First-principles data

Compound	Space group	measured	Theory	Remark	Computed least direct gap [eV]
DyVO4	P21/c	DyVO4 (I41/amd): optical gap = 3.72 eV (roughly, at an unstated temperature, by diffuse reflectance, on a polycrystal)	hybrid DFT (HSE06)	4f levels left out	4.96